Calculated properties

At the GGA-PBEsol level, ordered In0.5Ga0.25Al0.25O in #82 shows a volume of 15.1 Å³/atom.

At the r2SCAN meta-GGA level, Ti4CrAlN2 in #187 (remark: doubtful) shows a volume of 13.0 Å³/atom.

According to GGA-PBEsol, LiScPdGe in P-43m (-0.5% biaxial strain in the (111) plane) has a volume of 15.9 Å³/atom.

According to GGA-PBEsol, Ta6PdPt in #200 has a volume of 16.9 Å³/atom.

According to SevenNet-0 (machine-learned potential), BaOsF6 in R-3m has a volume of 15.6 Å³/atom.

According to rigid-ion Morse (force field), ordered Ba1.5Sr0.5GeO4 in #38 has a volume of 14.3 Å³/atom.

According to GGA-PBEsol, TiS in #187 (under 8 GPa) has a volume of 13.6 Å³/atom. Experiment gives TiS (R-3m) at ambient pressure a volume of 14.86 Å³/atom (diffraction).

At the MACE-MPA-0 (machine-learned potential) level, Ta5VCr2 in #139 (biaxially strained by +4.5% in the (110) plane) shows a volume of 16.8 Å³/atom.

At the GGA-PBEsol level, Fe5Pt4Mn in #123 shows a volume of 13.2 Å³/atom.

According to HSE06 hybrid DFT, La2W in #139 has a volume of 30.3 Å³/atom.

At the HSE06+D3(BJ) level, C18H10F3NO6S4 in P-1 (at 3 GPa) shows a volume of 10.0 Å³/atom. In experiments on C18H10F3NO6S4 (P-1) at ambient pressure, the volume is 11.74 Å³/atom (300 K, diffraction).

According to r2SCAN meta-GGA, TiMo2CrN4 in #156 has a volume of 9.5 Å³/atom.

At the SCAN+rVV10 level, C40 CrSi2 in P6222 (-1% uniaxial strain along [11-20]) shows a volume of 11.5 Å³/atom. Measurements on unstrained CrSi2 (P6422) find a volume of 12.02 Å³/atom (diffraction).

At the PET-OMat-S (machine-learned potential) level, RuCuAl in #74 shows a volume of 13.2 Å³/atom.

At the HSE06 hybrid DFT level, ReRu2Sb in #139 shows a volume of 15.2 Å³/atom.

At the HSE06 hybrid DFT level, Ag2Te in #63 (remark: doubtful: it relaxed to a cell whose proportions differ from the given one's by over 8%) shows a volume of 28.4 Å³/atom. Experiment gives Ag2Te (P21/c) a volume of 22.58 Å³/atom (295 K, diffraction).

According to GGA-PBEsol, SbB4P5 in R3m has a volume of 13.8 Å³/atom.

At the r2SCAN meta-GGA level, TaTiMoPd in #99 shows a volume of 16.2 Å³/atom.

At the MACE-MPA-0 (machine-learned potential) level, ordered Sn0.5Ge0.5Bi2Se4 in #160 shows a volume of 32.0 Å³/atom.

According to PET-OMat-S (machine-learned potential), ZnMoF6 in #123 (P4/mmm-ordered, unlike-pair fraction 67%) has a volume of 16.8 Å³/atom.

According to MS1, PtAu2Ag4 in #65 has a volume of 16.8 Å³/atom.

At the GGA-PBEsol level, MgRhNiIn in #216 shows a volume of 14.9 Å³/atom.

At the GGA-PBEsol level, ordered Hg0.25Zn0.75S0.25Te0.75 in #160 shows a volume of 27.2 Å³/atom.

At the GGA-PBEsol level, AlH3 in #167 shows a volume of 8.0 Å³/atom. In the lab, AlH3 (Pnnm) shows a volume of 9.52 Å³/atom (293 K, diffraction).